When GaH₄N (Amm2, #38) is calculated with HSE06+D3, the net magnetic moment is 0.0 μB per atom.
We ran LDA on AlBe₂LiS₄ (I-4, #82) and found that its depth of absorption at 30.4 nm by TDDFT is 354.6 nm, its depth of absorption at 58.4 nm by TDDFT is 20.0 nm, its reflectance at 30.4 nm by TDDFT is 0.24 %, its reflectance at 58.4 nm by TDDFT is 11.2 % and its depth of absorption at 30.4 nm over that at 58.4 nm is 17.7.
We ran PBEsol on ordered RaSr₀.₅Ca₀.₅ (F-43m, #216) and found that its formation energy is 0.0 eV per atom.
When B8 AlAs is calculated with r²SCAN, the net magnetic moment is 0.0 μB per atom.
We ran r²SCAN+rVV10 on ScNbN2 (P63/mmc) and found that its density is 6.41 g/cm³, its energy above competing phases is -111 meV/atom and its cohesive energy is 7.10 eV/atom.
We ran r²SCAN on BiYPbSe₄ (P2/m, #10) and found that its density is 6.37 g/cm³, its energy above competing phases is 36 meV/atom and its cohesive energy is 3.86 eV/atom.
We ran r²SCAN on trigonal ZrLi₂F₆ and found that its quadrupole resonance frequency of ⁷Li is 0.010 MHz and its quadrupole coupling of ⁷Li is 0.020 MHz.
When Ti₄O₂N₃F₃ (P1, #1) is calculated with HSE06, the calculated least direct gap is 3.19 eV.
We ran r²SCAN on ScH₂ (Pnma, #62) and found that its largest atomic moment is 0.32 μB and its size of the spin polarisation at Fermi level is 8 %.
We ran r²SCAN on PbBaSi₂O₆ (Cmcm, #63) and found that its mean electron effective mass is 0.89 electron masses.
We ran r²SCAN on Pd2AlGe (Fm-3m) and found that its mean ε2 of the transitions between bands from 800 to 2500 nm is 27.8, its mean absorption of a small sphere in water from 700 to 1350 nm is 4.8 μm² per μm³ and its mean absorption of a small sphere in water from 400 to 700 nm is 20.5 μm² per μm³.
When HfCu₄S₄ (I-42m, #121) is calculated with r²SCAN, the electronic permittivity is 7.76.
When L10 AuCu is calculated with r²SCAN, the volume is 15 Å³ per atom. In experiments on AuCu (P4/mmm), the volume is 14.39 Å³/atom (diffraction).
When KBrO₃ (R3m, #160) (compare: mixture) is calculated with LDA, the volume in LDA is 15.04 Å³ per atom and the formation energy in LDA is -0.884 eV per atom. Measurements on it find a volume of 16.95 Å³/atom (diffraction) and a formation enthalpy of -360.2 kJ/mol (298 K).
We ran r²SCAN+D4 on Cd(OH)2 (Cmc21) and found that its net magnetic moment is 0.0 μB per atom.
We ran HSE06 on α-Na₂Si₂O₅ and found that its calculated band gap is 6.4 eV.
We ran r²SCAN+rVV10, from the optical spectrum on In7N5 (P3m1) and found that its plasma energy of the free electrons is 3.94 eV.
When BeAs₂ (C222₁, #20) is calculated with r²SCAN, the formation energy is -0.2 eV per atom.
We ran an independent-particle absorption spectrum (r²SCAN, shifted to HSE06's gap) on SnO (P2₁/c, #14) and found that its birefringence at 589 nm is 0.194, its refractive index at 589 nm is 2.63 and its calculated height of the onset of absorption above the band gap is 0.48 eV. Experiment gives SnO (P4/nmm) a refractive index of 2.78 (at 589 nm).
When NaB₅C (P4mm, #99) is calculated with GW (G₀W₀@r²SCAN), the calculated band gap is 2.4 eV.
When ThLi₂Cl₆ (P312, #149) is calculated with r²SCAN+rVV10, the volume is 24 Å³ per atom.
We ran PBEsol on ordered Ba₀.₅Ca₀.₅B₄O₇ (Pm, #6) and found that its volume is 8 Å³ per atom.
When Sn₂Ag₂Sr (I4/mmm, #139) is calculated with r²SCAN+rVV10, the share of sunlight that a flat surface absorbs is 46 % and the plasmonic quality −ε1/ε2 at 300 nm is 0.46.
We ran r²SCAN on TiPbTeO₆ (P312, #149) and found that its volume is 14 Å³ per atom.